{"compound": "Mg4CoNi2C5", "space_group": "P-1", "system": "(001) surface", "method": "r²SCAN+rVV10", "ionisation energy [eV]": 3.5}
{"compound": "orthorhombic RuTa₂O₇F", "space_group": "No. 65", "method": "r2SCAN meta-GGA", "shear modulus G [GPa]": 123, "Young's modulus [GPa]": 314}
{"compound": "tetragonal Zr₃In", "space_group": "No. 123", "system": "(100) slab", "method": "r²SCAN+rVV10", "surface energy σ [J m⁻²]": 1.9}
{"compound": "tetragonal LaRuSi₃", "space_group": "No. 107", "method": "isotropic Eliashberg theory in r²SCAN", "superconducting transition temperature from isotropic Eliashberg theory [K]": 1.1}
{"compound": "CaO (burnt lime)", "method": "r²SCAN+rVV10", "shear modulus G [GPa]": 84, "Young's modulus [GPa]": 204, "measured": "shear modulus 81.2 GPa (lime, 298 K), Young's modulus 181 GPa (polycrystal, 273 K)"}
{"compound": "orthorhombic Ta₃Mo", "space_group": "No. 71", "method": "r2SCAN meta-GGA", "magnetization M [μB/atom]": 0.0}
{"compound": "monoclinic Na₂ZnO₂", "space_group": "No. 14", "method": "r²SCAN's bands fitted to HSE06's (with spin-orbit coupling)", "band-gap energy of the bands employed, from HSE06 with spin-orbit coupling (SOC) [eV]": 3.09}
{"compound": "B2 LuZn", "method": "r2SCAN meta-GGA", "average volume per atom [Å^3/atom]": 21, "measured": "volume 21.27 Å³/atom (diffraction)"}
{"compound": "orthorhombic Mg₃Ag₃Ga₈", "space_group": "No. 71", "method": "r2SCAN meta-GGA", "density [g cm⁻³]": 6.35, "formation energy ΔEcp relative to the most competing phases [meV/atom]": 23, "cohesive energy per atom [eV per atom]": 2.69, "DOS at EF [per eV per atom]": 0.20}
{"compound": "monoclinic AsTeSe", "space_group": "No. 14", "method": "HSE06+D3", "magnetization M [μB/atom]": 0.0}
{"compound": "TiP", "space_group": "Fm-3m", "system": "(100) surface", "method": "r2SCAN meta-GGA", "work function φ [eV]": 4.2}
{"compound": "Sr3GaN3", "space_group": "P63/m", "method": "r²SCAN, of the electrons alone, at long wavelengths", "Δn": 0.461, "index of refraction (n)": 2.464}
{"compound": "monoclinic Ca₃MoO₆", "space_group": "No. 14", "method": "G₀W₀@r²SCAN", "theoretical G0W0 band gap to which the spectrum is shifted [eV]": 4.27, "one-shot GW band gap [eV]": 4.27}
{"compound": "Cu2ZnSiS4", "space_group": "Pmn21", "method": "r2SCAN meta-GGA", "κL along a at 300 K (BTE, r2SCAN) [W/m-K]": 7.86, "b-axis lattice thermal conductivity at 300 K from the Boltzmann transport equation with r2SCAN [W/m-K]": 6.63, "κL,c(300 K) from DFT (r2SCAN) + phonon BTE [W/m-K]": 8.64, "cutoff MFP giving half of the total lattice thermal conductivity at 300 K by the BTE with the r2SCAN meta-GGA [nm]": 204.9, "κL (avg., isotopically pure, 300 K, r2SCAN-BTE) [W/m-K]": 7.77, "four-phonon scattering fraction for heat-carrying modes at 300 K from the Boltzmann transport equation with r2SCAN [%]": 12.3}
{"compound": "orthorhombic Sc₅Bi₂", "space_group": "No. 63", "method": "r²SCAN+rVV10", "average volume per atom [Å^3/atom]": 24}
{"compound": "tetragonal scheelite BiVO4", "space_group": "I41/a", "method": "r²SCANh", "magnetization M [μB/atom]": 0.0}